DFT results

hexagonal EuIn2As2 (P6_3/mmc)
functional: r2SCAN+D3
longitudinal sound speed cl: 3.87 km/s
transverse speed of sound: 2.24 km/s
θ_Debye: 245 K

monoclinic K3Nb2AsSe11 (Cc)
functional: r2SCAN-L
lattice parameter a: 15.075 angstrom
unit-cell parameter b: 13.117 angstrom
unit cell dimension c: 10.027 angstrom
lattice angle β: 100.28 °

CsCl-type TiFe
functional: optB86b-vdW
m_spin(Ti): 0.00 Bohr magnetons
m_spin(Fe): 0.00 Bohr magnetons

monoclinic chromium tetraphosphide (C2/c)
functional: PBE+D3
V/N: 14.4 Å³ per atom

B19 MoPt
functional: r2SCAN-L
lattice parameter a: 4.501 angstrom
unit-cell parameter b: 2.750 angstrom
unit cell dimension c: 4.973 angstrom
measured: a = 4.475, b = 2.729, c = 4.914 Å (on the paper's own axes)

cubic rubidium hexabromostannate
functional: vdW-DF2
lattice parameter a: 10.957 angstrom
measured: a = 10.678 Å (powder X-ray diffraction)

wurtzite BeO (P63mc)
functional: SCAN
V/N: 6.8 Å³ per atom
measured: volume = 6.90 Å³/atom (diffraction)

tetragonal copper cobalt tin sulfide (I-42m)
functional: r2SCAN+D4
enthalpy of formation: -0.47 eV per atom

orthorhombic ZnSO4·7H2O (P2_12_12_1)
functional: r²SCAN
orientation-averaged shear modulus G: 11.7 GPa
aggregate Young's modulus: 30.7 GPa
ν (polycrystalline): 0.317
elastic stiffness coefficient c11: 41.6 GPa
elastic stiffness coefficient c13: 22.5 GPa
elastic stiffness coefficient c33: 36.5 GPa

rock-salt europium monoxide
functional: GGA-PBEsol
magnetic moment: 3.45 μB per atom
measured: saturation moment per atom = 3.35 μB (NaCl type, 0 K)

NdIr2 (Fd-3m)
functional: r2SCAN-L
V/N: 19.0 Å³ per atom
measured: volume = 18.33 Å³/atom (diffraction)

cubic Co2VGa (Fm-3m)
functional: vdW-DF-cx
lattice parameter a: 5.696 angstrom
measured: a = 5.783 Å (L2_1 cubic full Heusler, 300 K, powder XRD)

monoclinic manganese tetraboride (P2_1/c)
functional: DFT-LDA
V/N: 6.9 Å³ per atom
measured: MnB4 (C2/m): volume = 7.33 Å³/atom (diffraction)

YAP (yttrium orthoaluminate)
functional: GGA-PBE
V/N: 10.4 Å³ per atom
measured: YAlO3 (P63/mmc): volume = 12.34 Å³/atom (diffraction)

hexagonal Zr5Ge3 (P6_3/mcm)
functional: vdW-DF2
lattice parameter a: 8.255 angstrom
unit cell dimension c: 5.750 angstrom
measured: a = 8.01 Å (D8_8)

bcc lithium
functional: MS2
V/N: 20.2 Å³ per atom
measured: volume = 21.61 Å³/atom (293 K, diffraction)

full-Heusler Ru2VSi
functional: MS2
enthalpy of formation: -0.61 eV per atom

trigonal magnesium bromide (P-3m1)
functional: revPBE
remark: it relaxed far from the starting structure
enthalpy of formation: -1.49 eV per atom
measured: formation enthalpy = -524.3 kJ/mol (hexagonal, 298 K)

K2ReH9 (P-62m)
functional: PBE+D3
enthalpy of formation: -0.29 eV per atom

corundum-type rhodium(III) oxide
functional: HSEsol
calculated band gap: 2.55 eV
measured: band gap = 1.4 eV (I)

β-selenium tetrachloride
functional: r2SCAN+D4
calculated band gap: 3.13 eV

CsCl-type NiGa
functional: vdW-DF-cx
enthalpy of formation: -0.39 eV per atom
measured: formation enthalpy = -91 kJ/mol (B2)

chalcopyrite lithium gallium telluride
functional: HSE06+D3
enthalpy of formation: -0.71 eV per atom

hexagonal EuAuSb (P6_3/mmc)
functional: DFT-LDA
lattice parameter a: 4.624 angstrom
unit cell dimension c: 7.908 angstrom
measured: a = 4.669, c = 8.486 Å (Ni2In type, powder, X-ray diffraction)